| Crystal | Space group | System | Theory | Result | expt. |
|---|---|---|---|---|---|
| NbTl3Se4 | I-43m, cubic | - | PBE | calculated bandgap 2.11 eV | - |
| VO2 | Fd-3m, cubic | - | PBE | maximum local moment m_max 0.74 Bohr magnetons; volume magnetization μ_0M 0.17 T; absolute spin polarisation at the Fermi level 84 %; energy of the lowest non-ferromagnetic order relative to the ferromagnetic state 10 meV per magnetic atom | - |
| enargite Cu3AsS4 | - | - | r2SCAN | heat of formation -0.29 eV per atom | formation enthalpy = -172.2 kJ/mol (powder, 298 K, EMF) |
| Sr2NaSb | Fm-3m, cubic | - | r2SCAN+rVV10 | average volume per atom 33.9 Å^3/atom | - |
| CdEuSi | P-62m, hexagonal | - | r2SCAN | heat of formation -0.47 eV per atom | - |
| CeSi2 | Cmcm, orthorhombic | - | r2SCAN | calculated bandgap 0.00 eV | CeSi2 (I41/amd): band gap = 0 eV (a metal, no gap) |
| Co4FeTiSi2 | I41/amd, tetragonal | double counting: fixed, kelvin: 600 | PBEsol+DMFT at 600 K with a fixed double counting | minimum of the magnetic-ion character at the VBM and at the CBM (DMFT, 0 if gapless or if the gap is set by a wide band) 0.0 % | - |
| LiNaCs3F5 | Cm, monoclinic | - | the Bethe-Salpeter equation (on r2SCAN's bands) | E_b^BSE (lowest singlet exciton) 1.459 eV; splitting between the lowest singlet and the lowest bright exciton 0.000 meV; total oscillator strength per unit volume of the lowest-energy bright exciton 0.81 per nm³; oscillator strength f of the lowest-energy bright exciton, maximized over light polarization 2.4 per nm³; singlet–triplet energy gap ΔE_ST 154.3 meV | - |
| Os2PbO6 | P-1, triclinic | - | r2SCAN | heat of formation -1.19 eV per atom | - |
| HgLi2Se2 | P3m1, trigonal | - | r2SCAN+rVV10 | volumetric mass density 5.89 g cm⁻³; decomposition energy ΔE_d (compound minus competing phases) 43 meV/atom; crystal binding energy relative to isolated atoms 2.79 eV per atom | - |
| GaPbIO6 | P312, trigonal | - | r2SCANh | net spin moment 0.00 μB per atom | - |
| K2P2S6 | Immm | - | r2SCAN+rVV10 | volumetric mass density 2.19 g cm⁻³; decomposition energy ΔE_d (compound minus competing phases) -46 meV/atom; crystal binding energy relative to isolated atoms 3.54 eV per atom | - |
| chalcopyrite AlLiTe2 | - | - | HSE06 | calculated minimum direct band gap 3.12 eV; calculated band gap including spin-orbit coupling 2.88 eV; volumetric mass density 4.01 g cm⁻³; decomposition energy ΔE_d (compound minus competing phases) -56 meV/atom | - |
| MoP2O7 | C2, monoclinic | element: Li | r2SCAN+U | calculated E_g after Li filling 4.40 eV | - |
| HgIn2SeS3 | P21/m | - | r2SCAN+rVV10 | average volume per atom 25.6 Å^3/atom | - |
| EuCaSi2P4 | I-4, tetragonal | - | r2SCAN+rVV10 | shear modulus of elasticity 20 GPa; Young's modulus 53 GPa | - |